Computed values

compound; symmetry; case; theory; remark; result; measured
VTi₃O₈; Cm, No. 8; -; PBE; -; largest local magnetic moment (spin contribution) 0.893 Bohr magnetons; -
VAgGe₂O₆; C2/c, No. 15; -; r²SCAN; -; largest local magnetic moment (spin contribution) 1.850 Bohr magnetons; -
MnCo₅O₁₂; C2/m, No. 12; -; HSE06; -; largest local magnetic moment (spin contribution) 2.689 Bohr magnetons; -
FeBi₂ScO₆; R3, No. 146; (0001) in-plane biaxial strain of +1%, no out-of-plane cell relaxation; PBE; -; "largest local magnetic moment (spin contribution) 3.926 Bohr magnetons; elastic strain energy 2.030 meV atom⁻¹; average in-plane stress (σ_xx + σ_yy)/2 (tensile > 0) 2.644 GPa"; -
WVO4; P21/c; -; HSEsol; -; largest local magnetic moment (spin contribution) 1.917 Bohr magnetons; -
Mn₄LiO₈; R3̄m, No. 166; -; PBEsol; -; largest local magnetic moment (spin contribution) 2.620 Bohr magnetons; -
Rh₂CuO₄; Fd3̄m, No. 227; -0.5% (001) biaxial strain; revPBE; -; largest local magnetic moment (spin contribution) 0.002 Bohr magnetons; unstrained Rh2CuO4 (tetragonally distorted spinel, I41/amd): ordered moment 0.56 μB (powder, for Cu, 4 K, neutron scattering)
CuCd₂MgO₄; Amm2, No. 38; -; SCAN; -; largest local magnetic moment (spin contribution) 0.677 Bohr magnetons; -
BiMnTe₃; C2/m, No. 12; +4.5% [001]/[010] shear strain; rev-vdW-DF2; -; "largest local magnetic moment (spin contribution) 2.920 Bohr magnetons; elastic strain energy 0.089 meV atom⁻¹; shear stress τ 0.019 GPa"; -
AlFeLa₂O₆; Fm3̄m, No. 225; at 12 GPa; PBE+U; -; largest local magnetic moment (spin contribution) 4.306 Bohr magnetons; -
Cu2CoSnS4; Fmm2; -; r²SCAN; -; largest local magnetic moment (spin contribution) 2.311 Bohr magnetons; -
InFeAgF₆; P321, No. 150; -; r²SCAN; -; largest local magnetic moment (spin contribution) 3.730 Bohr magnetons; -
Ta₂CoO₆; C2/m, No. 12; -0.8% (001) biaxial strain; PBEsol; -; "largest local magnetic moment (spin contribution) 2.596 Bohr magnetons; elastic strain energy 1.367 meV atom⁻¹; average in-plane stress (σ_xx + σ_yy)/2 (tensile > 0) -2.030 GPa"; -
KRb3Ni2O4; Amm2; +1.2% biaxial strain in the (001) plane; r²SCAN; -; largest local magnetic moment (spin contribution) 1.280 Bohr magnetons; -
FeMnSSe; -; atomically thin sheet, uniaxially strained in-plane by +1.2%, normal to a shortest lattice vector; HSEsol; doubtful; largest local magnetic moment (spin contribution) 3.883 Bohr magnetons; -
Mn₆NbO₁₂; R3̄, No. 148; -; PBE+U; -; largest local magnetic moment (spin contribution) 3.950 Bohr magnetons; -
PbFe₆Y₁₂; Im3̄, No. 204; -; PBE; -; largest local magnetic moment (spin contribution) 1.440 Bohr magnetons; -
MnBaSb₂; I4/mmm, No. 139; -1% (001) biaxial strain; HSE06; -; largest local magnetic moment (spin contribution) 4.303 Bohr magnetons; MnBaSb2 (I4/mmm): ordered moment 3.95 μB (for Mn, at 4 K, by neutron diffraction, on a single crystal)
MnS; R3̄m, No. 166; +1.5% (101̄0) biaxial strain; PBEsol; -; "largest local magnetic moment (spin contribution) 4.068 Bohr magnetons; elastic strain energy 3.180 meV atom⁻¹; average in-plane stress (σ_xx + σ_yy)/2 (tensile > 0) 2.244 GPa"; unstrained MnS (α, Fm-3m): ordered moment 5 μB (for Mn, low temperature, neutron diffraction)
VCrNi₂O₆; P2₁/m, No. 11; -; PBE+U; -; largest local magnetic moment (spin contribution) 2.890 Bohr magnetons; -
WCuO₄; P1̄, No. 2; -1% uniaxial deformation along [010]; PBE; -; "largest local magnetic moment (spin contribution) 0.610 Bohr magnetons; elastic strain energy 0.569 meV atom⁻¹; uniaxial stress (tension positive) -1.416 GPa"; unstrained WCuO4 (P-1): ordered moment 0.67 μB (for Cu)
ordered Ba₀.₅Sr₀.₅RuO₃; P4/mmm, No. 123; -3% (001) biaxial strain; LDA; doubtful; largest local magnetic moment (spin contribution) 0.003 Bohr magnetons; -
TiWV₂O₈; Pm, No. 6; fixed Nb₂WTiO₈ cell; PBE; doubtful; largest local magnetic moment (spin contribution) 1.689 Bohr magnetons; -
SnMn₂CdO₆; P3̄m1, No. 164; -; PBEsol; -; largest local magnetic moment (spin contribution) 2.877 Bohr magnetons; -